Computed values

## Na2Nb2Se3S(11-20) in P3m1, no. 156, 8.7 Å thin film
r2SCAN meta-GGA results
ionization energy: 4.55 eV

## L12 Pd3Sn, Zn(Sn), site fraction 1/8
HSE06 hybrid DFT results
calculated energy of the lowest unoccupied state relative to the highest occupied state: 0.000 eV

## Hf6GaSb2 in P-62m, no. 189
MACE-MPA-0 (machine-learned potential) results
elastic stiffness c44: 78.09 GPa
Poisson's ratio νH in the Hill approximation: 0.312
longitudinal wave speed cL in a polycrystal: 3.967 km/s
transverse acoustic velocity vT in polycrystalline form: 2.075 km/s
Debye temperature from elastic constants: 250.6 K

## MgPd5Al4 in P4/mmm, (101) surface, 8.9 Å film
r2SCAN meta-GGA results
average nearest-neighbor distance: 2.548 Å
distance between the top and bottom atomic planes of the slab: 8.206 Å
minimum interatomic distance: 2.475 Å

## SrRuRhP2(100) in I-4m2, no. 119, 3.9 Å thin film
r2SCAN+SOC results
vacuum work function: 4.47 eV

## YGaI4 in C2/m, no. 12, neutral V(I) (next to 2 Ga and 1 Y), 36-atom simulation cell
HSE06 hybrid DFT results
calculated largest spacing between adjacent energy levels near the Fermi level: 1.803 eV
calculated energy of the lowest unoccupied state relative to the highest occupied state: 0.000 eV
maximum site-projected spin moment: 0.102 Bohr magnetons

## VB3(11-20) in R-3m, no. 166, 4.4 Å thin film
r2SCAN+D3(BJ) results
calculated electronic band gap: 0.00 eV

## CuV2O6 in P-1, no. 2
HSE06 hybrid DFT results
maximum site-projected spin moment: 0.733 Bohr magnetons
lab value: ordered moment = 0.7 μB (triclinic, for Cu, 0 K, powder neutron diffraction with NMR extrapolation)

## HfTiCu3(100) in P4/nmm, no. 129, 7.9 Å thin film
HSE06 hybrid DFT results
density of states N(E) averaged over approximately EF ± 0.2 eV: 0.391 states/eV per atom

## IrPtSn4 in P4/mmm, no. 123
PET-MAD-S 1.6 (machine-learned potential) results
lowest optical phonon frequency at Γ (imaginary shown as negative): 80.20 cm⁻¹

## Ti4GeC2Bi(11-20) in P-6m2, no. 187, 6.3 Å thin film
vdW-DF2 results
remark: doubtful: it includes the strain energy of another functional's geometry
surface energy: 1.34 J/m2

## Ti3Zn3N in Fd-3m, no. 227, Mg(Zn) (6-fold site), site fraction 1/12
HSE06 hybrid DFT results
substitution energy: 0.90 eV

## alpha-quartz GeO2 in P3_121, no. 152
HSE12 results
calculated largest spacing between adjacent energy levels near the Fermi level: 6.059 eV
calculated energy of the lowest unoccupied state relative to the highest occupied state: 6.059 eV
lab value: band gap = 6.6 eV (hexagonal, quartz type)

## CaAg2S2 in P-3m1, no. 164, Hg(Ag), site fraction 1/18
optB86b-vdW results
remark: doubtful: it includes the strain energy of another functional's geometry
substitution energy: 1.01 eV

## Sc2SbS in R3m
HSE06 hybrid DFT results
remark: doubtful: it includes the strain energy of another functional's geometry
formation enthalpy: -1.48 eV atom⁻¹

## Ta2WS5Se in Cm, P substituting for S (site 3 of 3), 1 in 20
r2SCAN+SOC results
remark: doubtful: it includes the strain energy of another functional's geometry
substitution energy: 2.03 eV

## Cs2NpBr6 in Fm-3m, (111) surface, 12.7 Å film
DFT (PBEsol) results
net magnetic moment μ: 0.33 Bohr magnetons per atom

## BaAu(100) in Pnma, no. 62, 16.5 Å thin film
HSE06 hybrid DFT results
calculated electronic band gap: 0.00 eV

## Li3PO4 in I-42m, no. 121
DFT (PBEsol) results
elastic stiffness c44: 63.03 GPa
Poisson's ratio νH in the Hill approximation: 0.261
longitudinal wave speed cL in a polycrystal: 7.399 km/s
transverse acoustic velocity vT in polycrystalline form: 4.209 km/s
Debye temperature from elastic constants: 654.8 K

## GaAlBAs2P in C2, no. 5
WC results
hole conductivity effective mass (directional harmonic mean): 0.219 m0

## Ti2PBi in P63/mmc, (11-20) surface, 3.6 Å film
r2SCAN meta-GGA results
vacuum work function: 4.68 eV

## YSc5P6 in C2/m, no. 12
r2SCAN meta-GGA results
V/N: 19.6 Å³ per atom

## Y4IrAg3(110) in P4/mmm, no. 123, 7.4 Å thin film
vdW-DF-C09 results
density of states N(E) averaged over approximately EF ± 0.2 eV: 0.824 states/eV per atom

## AgCuS(100) in Pnma, no. 62, 4.0 Å thin film
HSE06 hybrid DFT results
calculated smallest direct gap: 0.393 eV
lab value: bulk AgCuS (room-temperature orthorhombic (beta), Cmc21): band gap = 1.25 eV (powder, 300 K, diffuse reflectance)

## Cd3Hg2S2Se3 in R3m, no. 160
DFT (PBEsol) results
calculated energy of the lowest unoccupied state relative to the highest occupied state: 0.000 eV

## β-NaFeO2-type LiInS2(100), 3.4 Å thin film
r2SCAN meta-GGA results
ionization energy: 6.38 eV

## RhCo(001) in C2/m, no. 12, 8.6 Å thin film
DFT (PBEsol) results
average nearest-neighbor distance: 2.492 Å
distance between the top and bottom atomic planes of the slab: 7.338 Å
minimum interatomic distance: 2.456 Å

## LiMgH3 in R-3, no. 148
DFT (PBEsol) results
lowest optical phonon frequency at Γ (imaginary shown as negative): 181.6 cm⁻¹
mean clamped-ion dielectric constant: 4.123
static refractive index n(0) averaged over directions: 2.031
extraordinary minus ordinary refractive index: -0.003

## Be12Mo in I4/mmm, no. 139
mBEEF results
density of states N(E) averaged over approximately EF ± 0.4 eV: 0.154 states/eV per atom

## NiAl8 in I4/mmm, no. 139, Ga(Al) (next to 11 Al and 1 Ni), site fraction 1/24
HSE06 hybrid DFT results
substitution energy: 0.14 eV

## BeZnS2, (010) slab, film thickness ca. 12 Å, Miller–Bravais indices {10-10} in the underlying hexagonal lattice
HSE06 hybrid DFT results
CBM depth below vacuum: 2.40 eV

## BeTlBr3 in C2/m, no. 12
r2SCAN+rVV10 results
V/N: 28.1 Å³ per atom